Li-Ag-Sn compound Li₃Ag₃Sn₂ (Pmm2), biaxially strained by -4.5% in the (001) plane by PBE -> volume 17.6 Å³ per atom
GaBP2 (P3m1) by r2SCAN -> volume 15.8 Å³ per atom
ScGaAl2N4 (P3m1), P3m1 order with 40% unlike pairs by LDA -> computed band gap 2.87 eV
Fe₂SSe (P4/nmm) by rev-vdW-DF2 (remark: doubtful) -> lattice constant a 3.600 Å, lattice constant c 10.47 Å, density 5.450 g/cm³, mean distance to the nearest neighbour 2.233 Å, shortest distance from S to its first shell of neighbours 2.169 Å, longest distance from S to its first shell of neighbours 2.169 Å
HfCrN₂ (hafnium chromium nitride) (Pmm2) by PBE -> formation energy -0.88 eV per atom
filled skutterudite Os₄CaSb₁₂ by PBEsol+U -> density of states within about 0.4 eV of the Fermi level 0.526 states/eV per atom
platinum by revPBE -> density of states within about 0.2 eV of the Fermi level 1.910 states/eV per atom, mean Fermi velocity 3.987 10⁵ m/s, shear modulus (Hill average) 54.91 GPa, Young's modulus (Hill average) 153.0 GPa, elastic constant C11 297.2 GPa, elastic constant C12 210.8 GPa [measured: shear modulus = 60.9 GPa (fcc, 298 K, annealed), Young's modulus = 168 GPa (isotropic), C11 = 346.7 GPa (fcc, 298 K), C12 = 251 GPa (fcc)]
PdHfO₃ (palladium hafnium oxide) (R3̄), in the unit cell of NiHfO₃ by r2SCAN -> density of states within about 0.2 eV of the Fermi level 0.915 states/eV per atom
tungstic oxide (Cmcm) by SevenNet-0+D3(BJ) (machine-learned potential) -> volume 16.2 Å³ per atom [measured: WO3 (P21/c): volume = 13.22 Å³/atom (diffraction)]
HfZrO4 (Pc) by GW (G0W0 from PBEsol) -> computed smallest direct gap 5.893 eV
K₂TaNbO₆ (potassium tantalum niobium oxide) (R3m) by RPBE (remark: doubtful) -> hole mass (harmonic mean over directions) 1.683 m_e
ZrCrN2 (P-3m1) by PBEsol (remark: not the ground state) -> density of states within about 0.2 eV of the Fermi level 0.367 states/eV per atom, mean Fermi velocity 2.921 10⁵ m/s, spin polarisation near the Fermi level 46.71 %, shear modulus (Hill average) 149.6 GPa, Young's modulus (Hill average) 371.1 GPa, elastic constant C11 379.5 GPa
Co-Cu-Al compound CoCuAl₅ (Cm), +1.2% uniaxial deformation along [010] by LDA -> computed band gap 0.00 eV
Ga₄Te₂SeS (P3m1) by r2SCAN+D3(BJ) -> computed smallest direct gap 0.490 eV
ZnSbS (Pnma) by AM05 (remark: doubtful: it includes the strain energy of another functional's geometry) -> formation energy -0.22 eV per atom
LuYSi₂O₇ (C2) by HSE06@PBE -> computed band gap 6.69 eV
Pb₃Zn₃Sb₂WO₁₄ (P321) by HSE06@PBE -> computed smallest direct gap 3.743 eV
L12 FePd₃ (Pm3̄m), biaxially strained by -1.2% in the (001) plane by PBE -> density 10.70 g/cm³, mean distance to the nearest neighbour 2.716 Å, shortest distance from Fe to its first shell of neighbours 2.716 Å, longest distance from Fe to its first shell of neighbours 2.754 Å, strain normal to the (001) plane 1.505 %
WMoO₆ (tungsten molybdenum oxide) (Cmcm), Cmcm ordering, 100% unlike pairs by HSE06@PBE (remark: doubtful: the cells may differ in a second way, such as a distortion that only some of them made, so their differences needn't come from the stated change) -> computed band gap 1.49 eV
HfVO₄ (hafnium vanadium oxide) (P2₁/c) by PBEsol -> formation energy -2.87 eV per atom
YScIn₂N₄ (yttrium scandium indium nitride) (I4/mmm) by PBE -> volume 13.2 Å³ per atom
Al₂Ga₂Sb₃As (R3m) by PBE -> elastic constant C44 26.38 GPa
tin monotelluride, 2D sheet by PBEsol -> ionization potential 4.04 eV
Al4Se3S (P3m1) by r2SCAN+D4 -> mean electron effective mass 0.50 electron masses